First-principles data

Q: What does DFT-LDA give for tetragonal NaRb2AsBr2Cl4 [#139]?
A: The mean electronic relative permittivity is 3.482, the long-wavelength refractive index (mean over directions) is 1.866 and the birefringence (extraordinary less ordinary index) is 0.092.

Task: estimate the r2SCAN meta-GGA result for rhombohedral Ga3B2P3Sb2 [#160] (+1% biaxial strain parallel to (0001), zero out-of-plane strain).
Answer: density of states within about 0.2 eV of the Fermi level 0.096 states/eV per atom, energy relative to the unstrained cell 2.277 meV/atom and mean in-plane stress, positive in tension 1.865 GPa

Task: estimate the rev-vdW-DF2 result for 4H-tin(IV) sulfide [#186].
Answer: mean lattice thermal conductivity at 300 K 8.929 W/(m K), lattice thermal conductivity across the c axis at 300 K 12.45 W/(m K), lattice thermal conductivity along the c axis at 300 K 1.889 W/(m K) and mean lattice thermal conductivity at 300 K with a single isotope of each element 9.105 W/(m K)
When SnS2 (P-3m1) is measured, the thermal conductivity is 3.45 W/(m K) (nanostructure, 16 nm, in the basal plane, 295 K, microfabricated thermoelectric measurement platform).

Q: What does r2SCAN meta-GGA give for tetragonal Cd2KCsAs2 [#99]?
A: The hole mass (harmonic mean over directions) is 0.448 m_e.

Task: estimate the DFT (PBEsol) result for orthorhombic SnIn3Rh2 [#42].
Answer: density 9.549 g/cm³, mean distance to the nearest neighbour 2.762 Å, lattice constant a 5.700 Å, lattice constant b 8.987 Å, lattice constant c 9.084 Å and mean distance from Sn to its 15 nearest neighbours 3.220 Å

Q: What does SevenNet-l3i5 (machine-learned potential) give for tetragonal HfBa2Se4 [#139]?
A: The formation energy is -1.76 eV per atom.

Task: estimate the DFT (PBEsol) result for zinc-blende beryllium selenide (-1.2% biaxial strain parallel to (111)).
Answer: volume 16.5 Å³ per atom

Q: What does DD-RSH-CAM give for MgLuNO [Pmma]?
A: The computed band gap is 3.28 eV.

Q: What does DFT (PBEsol) give for trigonal GaGeSb [#164]?
A: The lowest optical phonon at the zone centre (negative if imaginary) is 39.69 cm⁻¹.

Q: What does DFT (PBEsol) give for β-aluminium titanate [#63] (+2% [001] uniaxial strain)?
A: The static dielectric constant is 16.9.

Task: estimate the HSE06+D3(BJ) result for Bi2S2Se [R-3m] (+1.6% uniaxial strain along [1-100]).
Answer: lowest optical phonon at the zone centre (negative if imaginary) 45.13 cm⁻¹

Q: What does DFT-LDA give for monoclinic SnCsFBr2 [#11]?
A: The volume is 28.4 Å³ per atom.

Task: estimate the HISS result for monoclinic TlSbF4 [#5] (-1% biaxial strain parallel to (001)).
Answer: volume 20.9 Å³ per atom
When unstrained TlSbF4 (P21/c) is measured, the volume is 18.04 Å³/atom (diffraction).

Task: estimate the r2SCAN meta-GGA result for NaLuO2 [P63/mmc] (at 4 GPa).
Answer: lowest optical phonon at the zone centre (negative if imaginary) 39.43 cm⁻¹, mean electronic relative permittivity 3.445, long-wavelength refractive index (mean over directions) 1.856 and birefringence (extraordinary less ordinary index) -0.234

Task: estimate the r2SCAN+D3(BJ) result for rhombohedral calcium thioaluminate (CaAl2S4) [#166].
Answer: computed smallest direct gap 2.286 eV
When CaAl2S4 (Fddd) is measured, the optical gap is 4.83 eV (at 13 K, by optical absorption, on a single crystal).

Q: What does r2SCAN meta-GGA give for tetragonal AlNi2Mo [#123]?
A: The volume is 12.3 Å³ per atom.

Task: estimate the RS-DDH+SOC result for monoclinic ZrHfSi4C6 [#8].
Answer: computed band gap 1.05 eV

Task: estimate the PBEsol+DMFT result for hexagonal WVS2Te2 [#187].
Answer: largest lasting moment of a d shell in the paramagnet 0.639 μB, largest instantaneous moment of a d shell 1.877 μB and mass enhancement of the quasiparticles 1.375

Task: estimate the DFT (PBEsol) result for tetragonal LuMgNS [#123] (remark: doubtful).
Answer: long-wavelength refractive index (mean over directions) 2.996

Task: estimate the PET-OMat-S (machine-learned potential) result for orthorhombic Sr5Se4Te [#71] (+3.6% [001] uniaxial strain).
Answer: energy relative to the unstrained cell 6.995 meV/atom and uniaxial stress, positive in tension 1.914 GPa

Q: What does HSE06 hybrid DFT give for rhombohedral TaAlPb2O6 [#148]?
A: The computed band gap is 3.75 eV.

Q: What does r2SCAN meta-GGA give for LaYTl2S4 [P2/m] (+2.4% biaxial strain in the (001) plane, other dimensions held)?
A: The lowest optical phonon at the zone centre (negative if imaginary) is 20.35 cm⁻¹, the mean electronic relative permittivity is 6.184 and the long-wavelength refractive index (mean over directions) is 2.487.

Q: What does PET-OMat-S (machine-learned potential) give for ScNi2P2 [P-3m1]?
A: The volume is 14.5 Å³ per atom.

Q: What does GW (G₀W₀@HSE06) give for orthorhombic Ta2Ba2O7 [#74] ([001], [010] shear strain component = +1.2%)?
A: The computed band gap is 4.93 eV.